Computed values

## Ba3InS4Cl (I4/mcm, #140)
HSE06 results
calculated E_gap: 3.91 eV

## Tl2Hg3Se4 (C2/c)
r2SCANh results
calculated E_gap: 2.02 eV
experimental value: optical gap 1.57 eV (at an unstated temperature)

## perovskite YTiO3
B3LYP results
calculated E_gap: 2.39 eV
experimental value: band gap 1.0 eV (perovskite, Mott insulator)

## skutterudite IrSb3, at the r2SCAN geometry
PBE0 results
calculated E_gap: 1.25 eV

## RbCu2VS4 (Ama2), on the r2SCAN structure
r2SCAN0 results
calculated E_gap: 3.02 eV
experimental value: band gap 1.45 eV (optical measurement)

## alpha-FeP4 (P2_1/c, #14)
PBEsol results
calculated E_gap: 0.90 eV
experimental value: band gap 0.32 eV (monoclinic, 300 K, thermal gap, twice the resistivity activation energy, resistivity vs temperature)

## rock-salt NaF (Fm-3m)
LDA results
calculated E_gap: 6.46 eV
experimental value: band gap 11.5 eV

## Sr2Bi2O5 (Pnma), on the r2SCAN structure
LC-ωPBE results
calculated E_gap: 7.89 eV

## chalcopyrite CuAlS2
RPBE results
calculated E_gap: 1.59 eV
experimental value: band gap 3.49 eV (chalcopyrite, direct)

## rock-salt SrS (Fm-3m), on the r2SCAN+rVV10 structure
an optimally tuned hybrid with spin-orbit coupling results
calculated E_gap: 4.31 eV
experimental value: band gap 4.3 eV (rock salt, indirect)

## ZrNiSn half-Heusler
vdW-DF2 results
calculated E_gap: 0.47 eV
experimental value: band gap 0.5 eV (half-Heusler, single crystal, angle-resolved photoemission spectroscopy)

## NiTa2O6 (P4_2/mnm, #136), lattice parameters and atomic positions from r2SCAN+U
G₀W₀@r2SCAN with spin-orbit coupling results
calculated E_gap: 3.90 eV